Simulation summary

PBE gives a (10-10)-oriented 6H-zinc sulphide surface (4.4 Å film) an avg. NN distance rNN of 2.201 Å, a slab thickness d between the centres of the outermost atoms of 3.990 Å and a smallest interatomic separation of 2.086 Å.
r2SCAN gives the neutral F_{i} defect in ordered Mg0.5Zn0.5SiO3 (R3) (40-atom cell) a computed electronic gap between occupied and empty levels of 2.285 eV.
PET-OMat-S (machine-learned potential) predicts that a (11-20)-oriented wurtzite boron phosphide surface (6.3 Å film) has a surface energy γ of 1.67 J/m^2.
MACE-MPA-0 (machine-learned potential) predicts that a (11-20)-oriented ordered In0.5Ga0.25Al0.25Sb surface (P3m1) (11.2 Å film) has a surface energy γ of 0.38 J/m^2.
vdW-DF-cx gives a (0001)-oriented C40 tantalum disilicide surface (P6422) (4.4 Å film) (remark: doubtful: it includes the strain energy of another functional's geometry) a surface energy γ of 2.53 J/m^2.
HSE06@PBE gives a (11-20)-oriented Al3As2Sb surface (P3m1) (4.1 Å film) an IP of 5.82 eV.
r2SCAN predicts that a (100)-oriented ordered CdSe0.5S0.5 surface (Pmn21) (8.6 Å film) has an IP of 6.13 eV.
PBE gives the Ga_{Zn} defect in ordered Mg0.5Zn0.5S0.75Te0.25 (Amm2) (1 in 8) a ΔE_sub of 1.16 eV.
LDA (VWN) predicts that a freestanding sheet of MoPI (P63mc) (3 layers) has a DOS near EF (about ±0.2 eV) of 0.398 states/eV per atom.
LDA predicts that a (11-20)-oriented ordered Ga0.5Al0.5N surface (P3m1) (6.2 Å film) has a surface energy γ of 2.31 J/m^2.
r2SCAN gives the Ga_{Si} defect (next to 1 Pd, 3 Pt and 5 Ti) in Ti2PtPdSi2 (Pmn21) (1 in 8) (remark: doubtful: it includes the strain energy of another functional's geometry) a ΔE_sub of 0.78 eV.
PBE predicts that a (11-20)-oriented hexagonal cadmium telluride surface (7.0 Å film) has a computed min. direct gap of 1.755 eV. When CdTe (P63mc) is measured, the band gap is 1.47 eV (film, UV-Vis absorption).